Calculated properties

rhombohedral ordered Hg<sub>0.5</sub>Zn<sub>0.5</sub>SnO<sub>3</sub> (space group R3, rhombohedral) was studied in PBE, where its mean electron mass equals 0.13 electron masses.
An ultrathin sheet of InSe (uniaxial strain ε<sub>yy</sub> = +0.8%, y in-plane and ⊥ shortest lattice vector) was studied in PBE, where its ionization potential equals 5.93 eV.
Measurements on unstrained RbCl (NaCl type, Fm-3m) find a band gap of 8.2 eV. rock-salt RbCl (space group Fm-3m) (-1.5% biaxial strain in the (001) plane) was studied in HSE06, where its computed band gap equals 6.34 eV.
trigonal PbGeSe<sub>3</sub> (space group P3m1, trigonal) (+1.5% (0001) biaxial strain) was studied in rVV10, where its strain normal to the (0001) plane equals -1.748 %.
tetragonal ordered Zn<sub>2</sub>Ge<sub>0.5</sub>Si<sub>0.5</sub>O<sub>4</sub> (space group I-4, tetragonal) was studied in PBE, where its computed band gap equals 2.41 eV.
Within rigid-ion Morse (force field), monoclinic ordered Ge<sub>0.25</sub>Si<sub>0.75</sub>O<sub>2</sub> (space group C2/m, monoclinic) (uniaxial strain ε = -1% along [001]) is found to have an energy relative to the unstrained cell of 0.997 meV/atom and a uniaxial stress, positive in tension of -3.686 GPa.
Within LDA, trigonal ordered SnS<sub>0.5</sub>Se<sub>1.5</sub> (space group P-3m1, trigonal) is found to have a hole mass (harmonic mean over directions) of 0.540 m_e.
Measurements on CrSb2 (I4/mcm) find a saturation moment per atom of 0.4 μB (saturation moment). orthorhombic CrSb<sub>2</sub> (space group Pnn2, orthorhombic) was studied in optB86b-vdW, where its net moment equals 0.00 μB per atom.